Simulation summary

When AgPb2InS4 (space group C2/m) is calculated with r²SCAN+rVV10, the total (electronic + ionic) dielectric constant is 43.

We ran r²SCAN with spin-orbit coupling on Zr3W2NiSi3 (space group Amm2) and found that its Fermi-surface-averaged spin splitting in r²SCAN is 102 meV.

We ran r2SCAN meta-GGA on Tl2Se (space group R-3m) and found that its mean atomic volume is 34 Å3/atom.

In experiments on Ta2O5 (phase not stated), the thermal conductivity is 0.12 W/(m K) (cross-plane, 0.5-2.0 um sputtered film on silicon). We ran Boltzmann equation in PET-MAD, on a structure that the potential relaxed and DFT didn't on Ta2O5 (space group C2/m) (temperature: 300) and found that its directionally averaged lattice contribution to the thermal conductivity at 300 K (MLFF + BTE) is 8.54 W m⁻¹ K⁻¹, its phonon thermal conductivity in the direction of highest conductivity at 300 K from Boltzmann transport calculations with an ML potential is 14.31 W m⁻¹ K⁻¹, its lowest directional lattice thermal conductivity at 300 K from the Boltzmann transport equation with a machine-learning interatomic potential is 4.17 W m⁻¹ K⁻¹, its lattice thermal conductivity anisotropy ratio κ_max/κ_min at 300 K (BTE, machine-learned potential) is 3.43, its average isotopically pure lattice thermal conductivity at 300 K (BTE, machine-learning potential) is 8.54 W m⁻¹ K⁻¹ and its mean frequency-normalised phonon linewidth at 300 K from MLIP-based Boltzmann transport is 4.0 %.

We ran r2SCAN meta-GGA on LiMg2AgIn2 (space group Pmma) and found that its mean atomic volume is 20 Å3/atom.

We ran r²SCAN+rVV10 on KI2O5F (space group Pc) and found that its ΔH_f is -0.9 eV atom⁻¹.

When Cu3Ta7O19 (space group P63/m) is calculated with r2SCAN meta-GGA, the ΔH_f is -2.7 eV atom⁻¹.

We ran r2SCAN meta-GGA on Be2BrF3 (space group C2) and found that its mean atomic volume is 16 Å3/atom.

When K2PdBrF3 (space group Amm2) is calculated with r2SCAN meta-GGA, the ΔH_f is -2.1 eV atom⁻¹.

When AgNbS2 (space group P63/mmc) is calculated with HSE06 hybrid DFT, the theoretical energy gap is 0.5 eV.

Experimentally, Nd2Ti2O7 (P21) has a volume of 12.25 Å³/atom (diffraction). We ran r2SCAN meta-GGA on Nd2Ti2O7 (space group I4/mmm) and found that its mean atomic volume is 13 Å3/atom.

When GaO(OH) (phase not stated) is measured, the density is 5.23 g/cm³ (orthorhombic). We ran r²SCAN+rVV10 on GaO(OH) (space group R3m) and found that its crystal density is 4.90 g/cm3 and its atomisation energy per atom is 4.52 eV atom⁻¹.

When TlLaTeO6 (space group P312) is calculated with HSE06 hybrid DFT, the theoretical direct band gap is 3.79 eV.

When Th2PbSb (space group R-3m) is calculated with r²SCAN+rVV10, the magnetic moment per atom is 0.0 Bohr magnetons per atom.

When Sc2Rh6P (space group Fm-3m) is calculated with r2SCAN meta-GGA, the ΔH_f is -0.9 eV atom⁻¹.

We ran r2SCAN meta-GGA on NaV2ReO9 (space group P4/n) and found that its magnetic moment per atom is 0.0 Bohr magnetons per atom.